Relaxed structures from a DFT study of Sb on Ga's site in GaP (F-43m)

They can include metastable forms and reference structures, such as a clean host or a free molecule. Learned potentials proposed many of the starting structures, and made any amorphous part.

A periodic cell (Ga26P27Sb, charge -2, net moment 2 μB), relaxed in DD-RSH-CAM:
54
Lattice="-8.178 0 8.178 0 8.178 8.178 -8.178 8.178 0" pbc="T T T"
Ga -2.778 0.127 2.752
P -6.813 6.848 4.046
P -4.082 4.12 4.061
P -9.51 9.602 4.065
Ga -2.7 2.773 5.443
Ga -5.458 5.484 5.429
Ga -8.181 8.19 5.419
P -6.794 4.083 6.78
P -9.538 6.815 6.778
P -4.072 6.845 6.786
P -12.251 9.567 6.769
P -6.805 9.555 6.786
P -9.505 12.319 6.795
Ga -8.156 5.455 8.138
Ga -10.9 8.199 8.135
Ga -2.721 5.48 8.151
Ga -5.439 8.188 8.161
Ga -13.658 10.847 8.168
Ga -8.172 10.921 8.153
Sb -8.566 15.682 8.602
P -15.066 9.488 9.425
P -9.532 4.111 9.513
P -12.271 6.839 9.5
P -6.795 6.814 9.522
P -9.531 9.551 9.515
P -4.089 9.603 9.491
P -12.302 12.21 9.468
P -6.812 12.313 9.486
P -10.343 14.39 10.294
Ga -8.124 2.726 10.828
Ga -13.656 8.241 10.837
Ga -10.895 5.491 10.874
Ga -8.152 8.199 10.883
Ga -10.899 10.938 10.886
Ga -5.465 10.948 10.861
Ga -13.572 13.622 10.87
Ga -8.18 13.668 10.859
P -12.25 9.537 12.238
P -6.785 9.563 12.239
P -14.974 12.274 12.223
P -9.518 6.838 12.251
P -9.475 12.208 12.287
P -12.289 15.019 12.274
Ga -10.85 8.237 13.642
Ga -5.445 8.173 13.614
Ga -8.179 10.843 13.649
Ga -13.607 10.917 13.591
Ga -10.885 13.62 13.555
Ga -16.285 13.672 13.609
P -12.237 12.272 14.958
P -14.972 15.072 14.956
P -9.435 9.472 15.062
Ga -10.844 10.898 16.284
Ga -13.627 13.668 16.267

A periodic cell (Ga26P27Sb, charge -2), relaxed in DD-RSH-CAM with forces of up to 0.15 eV/Å left:
54
Lattice="-8.178 0 8.178 0 8.178 8.178 -8.178 8.178 0" pbc="T T T"
Ga -8.192 5.539 2.72
Ga -2.78 0.157 2.826
P -4.102 4.125 4.071
P -6.803 6.87 4.051
P -9.492 9.636 4.08
Ga -5.422 0.033 5.435
Ga -2.722 2.759 5.445
Ga -5.494 5.471 5.438
Ga -8.181 8.203 5.427
Ga -8.177 2.639 5.546
P -6.799 4.075 6.817
P -9.533 6.821 6.786
P -4.119 6.838 6.779
P -12.267 9.586 6.803
P -6.799 9.561 6.796
P -9.51 12.286 6.762
Ga -2.596 5.608 8.081
Ga -10.902 8.203 8.139
Ga -8.183 10.92 8.143
Ga -10.865 2.709 8.175
Ga -8.166 5.457 8.156
Ga -5.452 8.19 8.175
Ga -13.638 10.894 8.249
Sb -8.556 15.532 8.305
P -15.086 9.494 9.384
P -12.222 12.281 9.433
P -9.535 4.108 9.538
P -12.281 6.843 9.501
P -6.797 6.811 9.54
P -9.535 9.557 9.52
P -4.124 9.604 9.543
P -6.853 12.35 9.483
P -10.298 14.463 10.291
Ga -13.681 8.268 10.81
Ga -16.263 10.901 10.814
Ga -10.914 5.492 10.879
Ga -8.171 8.193 10.889
Ga -10.904 10.96 10.88
Ga -5.512 10.982 10.879
Ga -13.532 13.623 10.855
P -12.25 9.539 12.217
P -14.936 12.257 12.195
P -9.533 6.827 12.257
P -6.812 9.562 12.258
P -9.468 12.172 12.325
P -12.269 15.011 12.299
Ga -10.905 8.205 13.628
Ga -13.597 10.906 13.588
Ga -16.296 13.605 13.55
Ga -10.864 13.604 13.571
P -14.91 14.971 14.84
P -12.22 12.241 14.968
P -9.499 9.411 15.108
Ga -13.6 13.644 16.27
